DFT results

With PBEsol, we obtain for rhombohedral GaRh2Sc4 [R-3m, no. 166] a density of electronic states g(E) within roughly 0.4 eV on either side of the Fermi level of 0.648 states/eV per atom.
With HSE06, we obtain for the monoclinic GeSiN2O (010) surface [Cc, no. 9] (5.6 Å thick layer) a calculated direct gap E_g,dir of 3.584 eV.
Calculations on the Ga_Zn defect (site 2 of 2) in rhombohedral Zn2Be2MgS5 [R3m, no. 160] (1 in every 6 substituted) with PET-OMat-S (machine-learned potential) yield a ΔE_sub of 1.23 eV.
Experiment gives undoped SrTiO3 (Pm-3m) a band gap of 3.2 eV (298 K). With HSE06, we obtain for the Ca_Sr defect in cubic strontium titanium trioxide [Pm-3m, no. 221] (1 in every 8 substituted) (remark: doubtful: the cell's symmetry or starting geometry may have kept it from a lower structure) a calculated width of the largest electronic gap close to E_F of 3.353 eV and a calculated HOMO-LUMO gap of 3.353 eV.
With r2SCAN+SOC, we obtain for the orthorhombic Bi2CsF7 (100) surface [Cmmm, no. 65] (14.5 Å thick layer) an electron affinity χ of 3.71 eV.
With vdW-DF2, we obtain for the hexagonal Ti2PBi (11-20) surface [P63/mmc, no. 194] (5.4 Å thick layer) (remark: doubtful: it includes the strain energy of another functional's geometry) an E_surf of 1.07 J m-2.
With LDA, we obtain for tetragonal AlBaSiF [P4/nmm, no. 129] (remark: doubtful: it includes the strain energy of another functional's geometry) an E_f of -1.77 eV atom⁻¹.
With r2SCAN, we obtain for the neutral v_O defect (site 1 of 4) in monoclinic Mg2V2O7 (magnesium pyrovanadate) [C2/c, no. 15] (44 atoms per supercell) an average outward displacement of the defect's nearest neighbors of -0.203 Å and a maximum atomic displacement in the host lattice of 0.363 Å.
Calculations on monoclinic Co2Mn5 [C2/c, no. 15] with r2SCAN yield a density of electronic states g(E) within roughly 0.4 eV on either side of the Fermi level of 1.092 states/eV per atom, a Voigt–Reuss–Hill shear modulus of 161.4 GPa, a Young's modulus (Voigt–Reuss–Hill average) of 412.2 GPa, a Poisson's ratio from the Hill-averaged bulk and shear moduli of 0.277, a v_L (polycrystal) of 7.578 km s⁻¹ and a transverse elastic wave velocity in the polycrystal of 4.207 km s⁻¹.
As measured, Y2C (R-3m) has a work function of 2.9 eV (polycrystal, photoelectron spectroscopy). Calculations on the (11-20) surface of trigonal Y2C (yttrium hypocarbide) [P-3m1, no. 164] (3.5 Å thick layer) with r2SCAN+SOC yield a work function Φ of 2.40 eV.
Calculations on the Mn_Zr defect in hexagonal Ta2Zr3Ge3 [P63/mcm, no. 193] (1 in every 12 substituted) with r2SCAN+rVV10 yield a density of electronic states g(E) within roughly 0.4 eV on either side of the Fermi level of 0.488 states/eV per atom, a spin polarization near E_F of 1.10 %, a total magnetic moment per cell of 4.731 Bohr magnetons and a maximum site-projected spin moment of 4.058 Bohr magnetons.
Calculations on a nanosheet of monoclinic ReMoS3Te [Pm, no. 6] (thickness 1 layer) with r2SCAN+D3(BJ) yield an E_f of -0.46 eV atom⁻¹.
Calculations on tetragonal CaHI (calcium hydride iodide) [P4/nmm, no. 129] with HSE06+D3 yield a calculated direct gap E_g,dir of 4.693 eV.
Calculations on the tetragonal Pd2ZrSr (110) surface [P4/mmm, no. 123] (4.8 Å thick layer) with LDA (remark: doubtful: it includes the strain energy of another functional's geometry) yield an E_surf of 1.16 J m-2.
Calculations on a nanosheet of monoclinic Zr3Hf2Se4Te6 [Cm, no. 8] (N = 2 layers) with r2SCAN+D3(BJ) yield a work function Φ of 4.97 eV.
Calculations on the neutral V_Y defect (next to 6 Al and 1 Pt) in orthorhombic Al3PtY4 [Pmm2, no. 25] (32 atoms per supercell) with PBEsol yield a density of electronic states g(E) within roughly 0.4 eV on either side of the Fermi level of 0.864 states/eV per atom.
Calculations on the cubic Al2IrCr (110) surface [Fm-3m, no. 225] (8.5 Å thick layer) with HSE06 yield a calculated energy band gap of 0.00 eV.
With PBEsol, we obtain for monoclinic Na3Fr2I5 [C2/m, no. 12] a hole effective mass m_h* harmonically averaged over directions of 0.960 m_0, a Voigt–Reuss–Hill shear modulus of 5.74 GPa, a Young's modulus (Voigt–Reuss–Hill average) of 15.00 GPa, a Poisson's ratio from the Hill-averaged bulk and shear moduli of 0.305 and a v_L (polycrystal) of 2.147 km s⁻¹.
With vdW-DF, we obtain for tetragonal Mo2WTa3 [P4/mmm, no. 123] a density of electronic states g(E) within roughly 0.2 eV on either side of the Fermi level of 0.679 states/eV per atom.
Calculations on trigonal Zr4Sb2AsP [P-3m1, no. 164] with PBEsol yield a calculated energy band gap of 0.00 eV.
Calculations on triclinic Zn2Cu4Si2Te7Se [P1, no. 1] with PBEsol yield an E_f of -0.16 eV atom⁻¹.
Calculations on CuHg2BSeS3 [P1] with r2SCAN yield a formation energy referenced to the I-4 phases of CuHg2BS4 and CuHg2BSe4 of 0.063 meV per atom.
With PBEsol, we obtain for the tetragonal Ir5Mo4Mg (110) surface [P4/mmm, no. 123] (5.9 Å thick layer) a density of electronic states g(E) within roughly 0.2 eV on either side of the Fermi level of 0.947 states/eV per atom.
Calculations on Zr substituting for Ti in TiAl3 [C2/m] (1 in 9) with HISS+SOC yield a density of electronic states g(E) within roughly 0.4 eV on either side of the Fermi level of 0.340 states/eV per atom.
With HSE06, we obtain for a neutral Ca interstitial in SrCaGa4O8 [Imm2] (28-atom cell) a maximum atomic displacement in the host lattice of 1.883 Å.
Calculations on orthorhombic ZnAg2Mg5 [Pbam, no. 55] with LDA yield a density of electronic states g(E) within roughly 0.4 eV on either side of the Fermi level of 0.282 states/eV per atom.
With HSE06, we obtain for the neutral S_Se defect (site 2 of 3) in monoclinic Ge4SSe3 [P21/m, no. 11] (32-atom supercell, elemental reference states) (remark: doubtful: it includes the strain energy of another functional's geometry) an E_form of -0.07 eV.
Calculations on the La_Ba defect in monoclinic MgCa2Ba [C2/m, no. 12] (1 in every 8 substituted) with r2SCAN+SOC (remark: doubtful: it includes the strain energy of another functional's geometry) yield a ΔE_sub of -0.10 eV.
With rVV10, we obtain for a nanosheet of 1T-calcium diiodide (thickness 1 layer) an electron affinity χ of 3.03 eV.
Calculations on tetragonal Zn3Be2SSe4 [I-4m2, no. 119] with r2SCAN+rVV10 yield an effective mass of electrons of 0.21 m_0.
Calculations on the neutral V_Sn defect in trigonal SnCuSb [P3m1, no. 156] (27-atom supercell, elemental reference states) with LDA (remark: doubtful: it includes the strain energy of another functional's geometry) yield an E_form of 1.51 eV.
Calculations on the neutral V_Si defect in tetragonal Ge4Si [I41/amd, no. 141] (50 atoms per supercell) with WC yield a maximum site-projected spin moment of 0.000 Bohr magnetons.